DFT results

1. monoclinic ordered GeS₀.₅Te₀.₅ (space group #8), -0.5% (001) biaxial strain: GGA-PBEsol lattice constant a 7.094 Å, b 3.961 Å, c lattice constant 6.820 Å, mass density 5.593 g/cm³, mean nearest-neighbour distance 2.596 Å, minimum first-shell distance around Te 2.801 Å
2. monoclinic GeSbTe₃ (space group #11), 2 GPa: r²SCAN+rVV10 lattice constant a 7.015 Å, b 4.062 Å, c lattice constant 10.10 Å, mass density 6.660 g/cm³, mean nearest-neighbour distance 2.863 Å, minimum first-shell distance around Te 2.761 Å
3. rhombohedral FHOZn (space group #160), R3m before relaxation: r²SCAN lattice constant a 3.147 Å, c lattice constant 14.13 Å, mass density 4.166 g/cm³, mean nearest-neighbour distance 1.415 Å, shortest Zn nearest-neighbor distance 2.010 Å
4. orthorhombic MoPt₃ (space group #59), +0.8% (100) biaxial strain: r²SCAN lattice constant a 4.538 Å, b 5.525 Å, c lattice constant 4.894 Å, mass density 18.44 g/cm³, mean nearest-neighbour distance 2.734 Å, minimum first-shell distance around Pt 2.724 Å
5. orthorhombic lead dioxide (PbO₂) (space group #58), 4.5 GPa: r²SCAN lattice constant a 4.879 Å, b 4.938 Å, c lattice constant 3.390 Å, mass density 9.724 g/cm³, mean nearest-neighbour distance 2.137 Å [expt.: PbO2 (P42/mnm) at ambient pressure: density = 9.37 g/cm³ (298 K)]
6. orthorhombic AuBiNaRb (space group #40): r²SCAN lattice constant a 6.748 Å, b 7.602 Å, c lattice constant 10.60 Å, mass density 6.281 g/cm³, mean nearest-neighbour distance 3.060 Å
7. orthorhombic La₃NbO₇ (space group #63): r²SCAN lattice constant a 11.20 Å, b 7.561 Å, c lattice constant 7.784 Å, mass density 6.267 g/cm³, mean nearest-neighbour distance 2.160 Å [expt.: a = 11.167, b = 7.629, c = 7.753 Å (diffraction, on the paper's own axes)]
8. trigonal Mg₅O₆Zn (space group #164), +0.75% (0001) biaxial strain: r²SCAN lattice constant a 2.999 Å, c lattice constant 14.53 Å, mass density 4.150 g/cm³, mean nearest-neighbour distance 2.108 Å, minimum first-shell distance around Zn 2.140 Å, maximum distance from Zn to its first-shell neighbors 2.140 Å
9. SnSi3 (space group P-3m1): r²SCAN lattice constant a 4.026 Å, c lattice constant 13.38 Å, mass density 3.591 g/cm³, mean nearest-neighbour distance 2.420 Å, minimum first-shell distance around Sn 2.527 Å, maximum distance from Sn to its first-shell neighbors 2.609 Å
10. AgAl3As2Te2 (space group P-4m2): r²SCAN lattice constant a 4.139 Å, c lattice constant 12.40 Å, mass density 4.641 g/cm³, mean nearest-neighbour distance 2.555 Å
11. rhombohedral CdHg₄Te₈Zn₃ (space group #160): r²SCAN lattice constant a 4.519 Å, c lattice constant 89.04 Å, mass density 6.744 g/cm³, mean nearest-neighbour distance 2.741 Å
12. tetragonal NbSi₂Ta₂ (space group #127): GGA-PBEsol lattice constant a 6.679 Å, c lattice constant 3.479 Å, mass density 10.93 g/cm³, mean nearest-neighbour distance 2.528 Å